Simulation summary

Calculations on LiIrGa2 [Fm-3m] with DFT (LDA) yield a V/N of 13.3 A^3/atom. Experimentally, it has a volume of 13.53 Å³/atom (diffraction).
Calculations on ZnO [F-43m] (-0.75% biaxial strain in the (001) plane) with GW (G0W0 from PBE) yield a theoretical band-gap energy of 1.79 eV. In the lab, unstrained ZnO (zinc blende, F-43m) shows a band gap of 3.27 eV.
With PBEsol+SOC, we obtain for rock-salt GaTe [Fm-3m] a theoretical band-gap energy of 0.00 eV. Measurements on GaTe (layered, C2/m) find a band gap of 1.66 eV (300 K).
Calculations on rock-salt PbTe [Fm-3m] (+0.75% biaxial strain in the (001) plane) with DFT-PBEsol (remark: without LO-TO splitting) yield a highest optical phonon frequency at Γ of 45 cm-1. Measurements on unstrained PbTe (rocksalt, Fm-3m) find a highest zone-centre phonon of 31.46 cm⁻¹ (296 K, inelastic neutron scattering).
Calculations on chalcopyrite CuTlS2 [I-42d] with DFT-PBEsol yield a V/N of 21.8 A^3/atom. In experiments on CuTlS2 (I-42d), the volume is 21.87 Å³/atom (diffraction).
Calculations on Cu [Fm-3m] (at 1.5 GPa) with DFT-PBEsol yield a V/N of 11.3 A^3/atom. Experiment gives Cu (Fm-3m) at ambient pressure a volume of 11.81 Å³/atom (diffraction).
With DFT-PBEsol, we obtain for zinc-blende CdS [F-43m] (remark: doubtful) a static dielectric constant of 9.9. In the lab, CdS (P63mc) shows a static permittivity of 8.7 (300 K).
With DFT-PBEsol, we obtain for BaCd3F8 [Pm-3m] a ΔE_f of -2.56 eV atom⁻¹.